Calculated properties

WTiCN (space group P-3m1), +1.5% biaxial strain in the (0001) plane, other dimensions held | r²SCAN | calculated bandgap energy 0.00 eV
PdSi (space group Pmmn), at 8 GPa | vdW-DF-cx | calculated bandgap energy 0.00 eV; vs experiment: PdSi (B31, Pnma) at ambient pressure: band gap = 0 eV (a metal, no gap)
columbite TiO<sub>2</sub>, +1.6% uniaxial strain along [001] | DFT-LDA | calculated bandgap energy 2.55 eV; vs experiment: TiO2 (Pbcn): optical gap = 3.18 eV (nanostructure, roughly, taken as an indirect gap, at an unstated temperature, by EELS and diffuse reflectance, on a nanocrystalline powder)
Ba1 Br6 Cs4 (space group R-3c, No. 167), +1.2% uniaxial strain along [11-20] | GGA-PBE | calculated bandgap energy 4.27 eV
ordered Ge<sub>0.75</sub>Si<sub>0.25</sub> (space group P3m1, No. 156), -0.75% biaxial strain in the (0001) plane | B3PW91 | calculated bandgap energy 1.20 eV
O3 Pb1 Ti1 (space group Pm-3m, No. 221), at 20 GPa | GGA-PBE | calculated bandgap energy 1.53 eV
Al1 Ga2 O6 Sc1 (space group R3, No. 146), R3 order with 50% unlike pairs | revPBE | calculated bandgap energy 3.84 eV
zinc-blende CdTe (space group F-43m), +2% biaxial strain in the (111) plane, other dimensions held | B3LYP | calculated bandgap energy 1.45 eV; vs experiment: unstrained CdTe (F-43m): band gap = 1.56 eV (0 K)
CdI2-type SiS<sub>2</sub> | r²SCAN | calculated bandgap energy 1.63 eV
Al2PAs (space group P3m1), on the lattice of Ga2PAs | GGA-PBEsol | calculated bandgap energy 1.59 eV
2H-WSSe (space group P63mc) | PBE0@PBE | calculated bandgap energy 1.89 eV; vs experiment: WSSe (P3m1): optical gap = 1.9 eV (film, 1 layer, 0 K, photoluminescence)
Ga1 In2 P3 (space group Imm2, No. 44) | PBEsol+D3 | calculated bandgap energy 0.90 eV
Li1 Te2 Y1 (space group R3m, No. 160) | r²SCAN | calculated bandgap energy 1.79 eV
ordered MoS<sub>0.25</sub>Se<sub>0.25</sub>Te<sub>1.5</sub>, isolated sheet, +3% biaxial strain in its plane | r²SCAN | calculated bandgap energy 0.00 eV
Mo1 Se1 Te1 (space group P-6m2, No. 187), -2% biaxial strain in the (0001) plane | HSE06@PBE | calculated bandgap energy 0.92 eV
Co2RuSi (space group Fm-3m), on the lattice of Co2MnSi | DFT-LDA | calculated bandgap energy 0.00 eV
Ge6 Si5 Zr1 (space group P3m1, No. 156) | r²SCAN | calculated bandgap energy 0.00 eV
SbNb2AsO10 (space group Pm) | r²SCAN | calculated bandgap energy 0.18 eV
OsPSb (space group Pmn21) | HSE06@PBE | calculated bandgap energy 0.80 eV
I3 Pb1 Tl1 (space group Cmcm, No. 63), +1.5% shear strain between [001] and [100] | HSEsol | calculated bandgap energy 2.81 eV; vs experiment: unstrained I3 Pb1 Tl1 (Cmcm): band gap = 2.3 eV (indirect)
TaVO5 (space group Cmcm), at 6 GPa | HSE | calculated bandgap energy 2.48 eV
CuAu-ordered InGaP2 (space group P-4m2) | r²SCAN | calculated bandgap energy 1.20 eV; vs experiment: InGaP2 (phase not stated): band gap = 1.86 eV (lattice-matched to GaAs; varies with ordering)
Rb1 Sb2 (space group C2/m, No. 12) | r²SCAN | calculated bandgap energy 0.58 eV
Cd3 Hg1 Se6 Zn2 (space group Cm, No. 8), on the lattice of Cd3HgZn2S6 | HSE06@PBE | calculated bandgap energy 1.46 eV
Ga1 In1 N3 Y1 (space group C2/m, No. 12) | LAK | calculated bandgap energy 1.36 eV
Ag2 Se1 (space group Pn-3m, No. 224), at 0.5 GPa | PBEsol+D3(BJ) | calculated bandgap energy 1.53 eV; vs experiment: Ag2 Se1 (P212121) at ambient pressure: band gap = 0.07 eV (approximate)
SnGe2SiO8 (space group C2), +1.5% biaxial strain in the (100) plane | HSE06@PBE | calculated bandgap energy 4.76 eV
C1 N1 Nb1 Zr1 (space group P4/mmm, No. 123), -1.5% uniaxial strain along [001] | GGA-PBEsol | calculated bandgap energy 0.00 eV
rock-salt NaBr (space group Fm-3m) | GW (G0W0@PBE) | calculated bandgap energy 6.43 eV; vs experiment: band gap = 7.1 eV
ordered Zn<sub>0.5</sub>Hg<sub>0.5</sub>S<sub>0.5</sub>Te<sub>0.5</sub> (space group R3m, No. 160), on the lattice of CdHgSTe | DFT-LDA | calculated bandgap energy 0.00 eV
Al2 B2 Ga1 N5 (space group Cm, No. 8), +2% uniaxial strain along [001], other dimensions held | DFT-LDA | calculated bandgap energy 2.86 eV
InAlPAs (space group Pmm2), -1.2% biaxial strain in the (001) plane | PBE0 | calculated bandgap energy 2.29 eV